Benchmark for Yb5Si3 (P63/mcm)

Lattice constant c. In the lab it is 6.19 Å (Mn5Si3 type) and 6.276 Å (Mn5Si3 type). Calculations give 6.418 Å with DFT-r2SCAN.

Density. In the lab it is 8.682 g/cm³ (X-ray). Calculations give 7.82 g/cm³ with DFT-r2SCAN.

Lattice constant a. Experiment gives 8.23 Å (Mn5Si3 type) and 8.265 Å (Mn5Si3 type). Calculations give 8.509 Å with DFT-r2SCAN.

Formation energy. In the lab it is -386.4 kJ/mol, or -0.5006 eV/atom (formation enthalpy, 298 K, Knudsen effusion mass spectrometry and weight loss). Calculations give -0.739 eV/atom with PET-OMat-S (machine-learned potential), -0.533 eV/atom with DFT-PBEsol and -0.608 eV/atom with DFT-r2SCAN.